Calculated properties

Ag2Hg2PdF18 (space group P-3) was studied in r2SCAN+rVV10, where its calculated density equals 5.67 g/cm^3, its E_compound − E_competing phases equals 16 meV atom⁻¹ and its atomization energy per atom equals 2.41 eV per atom.
Within r2SCANh, trigonal Al6In4IrO18Tl (space group P312) is found to have a total magnetic moment per atom of 0.00 μ_B/atom.
Within r2SCAN+U, tetragonal CrGa3O6 (space group I-4m2) is found to have a G-modulus of 82 GPa and a Young's modulus of 212 GPa.
trigonal AsRa2 (space group P-3m1) was studied in r2SCAN+rVV10, where its enthalpy of formation equals -0.93 eV per atom.
Within r²SCAN, YNi4In (space group Cmmm) is found to have a G-modulus of 62 GPa and a Young's modulus of 163 GPa.
Within HSE06, AcCuTeSe (space group P21/c) is found to have a theoretical minimum direct energy gap of 1.35 eV and a theoretical Eg^SOC of 1.09 eV.
Within r2SCAN+U, triclinic Al3O6V (space group P-1) is found to have a calculated density of 4.23 g/cm^3.
trigonal B5GaHfMgSc (space group P-3m1) was studied in r²SCAN, where its area-weighted mean surface energy from the Wulff construction equals 1.77 J/m^2, its percentage area of the main crystallographic form in the equilibrium habit equals 53 %, its Wulff shape flatness equals 2.36, its elongation of the crystal's equilibrium form equals 1 and its energy of formation of a 5 nm nanocrystal equals -0.517 eV per atom.
Within r²SCAN, ErCuO2 (space group R-3m) is found to have an electronic contribution to the dielectric constant from r2SCAN of 4.66.
MoTe6O6F30 (space group P-1) was studied in r²SCAN, where its electronic contribution to the dielectric constant from r2SCAN equals 2.49.
MgHfTa2O8 (space group C2/c) was studied in HSE06, where its electronic part of the relative permittivity (εel) equals 4.11, its min ω_opt(Γ) equals 72 cm^-1 and its wavenumber of the highest vibrational mode at the Brillouin zone center with TO–LO splitting equals 864 cm^-1.
Within r²SCAN, orthorhombic Co3GaGe2V2W (space group Imm2) is found to have an atomic volume of 14.0 Å^3/atom.
Within r²SCAN, monoclinic As3GaO9 (space group P21/c) is found to have a total magnetic moment per atom of 0.00 μ_B/atom.
Within r²SCAN, the (101) orthorhombic GeMoSi surface (space group Pnma) is found to have a workfunction of 4.62 eV.
monoclinic Cr7N32SnTiZn23 (space group Cm) was studied in HSE06, where its total magnetic moment per atom equals 0.00 μ_B/atom.
Within the study of a defect (r2SCAN+rVV10, against HSE06's band edges), interstitial H in Ca4Sn3Te7 (space group R-3m) is found to have a mid-gap defect formation energy in the most favourable chemical-potential limit of 1.49 eV.
Within r2SCAN+U+rVV10, cubic CuLaO3 is found to have a highest magnetic moment on any atom of 0.78 Bohr magnetons, a μ_0M_s of 0.00 T and an energy of the lowest non-ferromagnetic order relative to the ferromagnetic state of -138 meV per magnetic atom.
Experiment gives Gd2O3 (C2/m) an optical gap of 5.1 eV (roughly, at an unstated temperature, by electron energy-loss spectroscopy, on a thinned polycrystal). hexagonal Gd2O3 (space group P-3m1) was studied in HSE06, where its theoretical minimum direct energy gap equals 5.85 eV.
In experiments on Ga2O3 (C2/m), the cohesive energy is 4.94 eV per atom (heats of formation). In experiments on Ga2O3 (alpha, R-3c), the density is 6.44 g/cm³. Within r2SCAN+rVV10, rhombohedral Ga2O3 (space group R-3m) (spin polarization neglected) is found to have a calculated density of 5.82 g/cm^3 and an atomization energy per atom of 4.90 eV per atom.
Within r²SCAN, the neutral Va_O defect in cubic Ir3La3O11 (space group Pn-3) is found to have a net moment change per monovacancy (ΔM_vac) of 1.54 Bohr magnetons.
Within r2SCAN+rVV10, orthorhombic IrLaO3 (space group Pnma) is found to have an atomic volume of 12.6 Å^3/atom.
orthorhombic Li3NaSe3TeTi (space group Pnma) was studied in HSE06, where its theoretical electronic band gap equals 2.86 eV.
the (001) tetragonal V2W surface (space group I4/mmm) was studied in r²SCAN, where its workfunction equals 3.74 eV.
Within HSE06, orthorhombic GdHfO6Ta (space group Pna21) (remark: the magnetic order is undecided) is found to have a highest magnetic moment on any atom of 6.89 Bohr magnetons, a μ_0M_s of 0.00 T and an energy of the lowest non-ferromagnetic order relative to the ferromagnetic state of 0.0 meV per magnetic atom.
tetragonal Bi2CaO6 (space group I4/m) was studied in r²SCAN, where its enthalpy of formation equals -1.39 eV per atom.
hexagonal HI2Y (space group P63/mmc) was studied in r2SCAN+rVV10, where its B0 equals 27 GPa.
Within r²SCAN, the (0001) hexagonal C3Mo2Ti2Zn surface (space group P63/mmc) is found to have a specific surface energy of 1.86 J/m^2.
Within r²SCAN, orthorhombic Al3Be4Ca2Cu3 (space group Cmmm) is found to have a mean formation energy of a set of vacancies of 1.36 eV.
Within r2SCAN+rVV10, monoclinic HfO4Th (space group P2/c) is found to have a G-modulus of 80 GPa and a Young's modulus of 209 GPa.
Within r²SCAN, the (10-11) rhombohedral Ag6Ba2Cd8Pt3 surface (space group R-3m) is found to have a workfunction of 3.29 eV.
Li6Ba8Mg2NF23 (space group Immm) was studied in HSE06, where its theoretical Eg^SOC equals 3.84 eV.
monoclinic CaMoN16O24Zr22 (space group Pm) was studied in r2SCANh, where its total magnetic moment per atom equals 0.00 μ_B/atom.